Calculated properties

In experiments on WO3 (P21/c), the formation enthalpy is -842.9 kJ/mol. With optB86b-vdW, we obtain for WO3 (P4/nmm) a ΔHf of -2.30 eV atom⁻¹.

With HSE06, we obtain for ZnSnSe3 (R-3) (remark: doubtful: it relaxed to a cell whose proportions differ from the given one's by over 8%) a ΔHf of -0.48 eV atom⁻¹.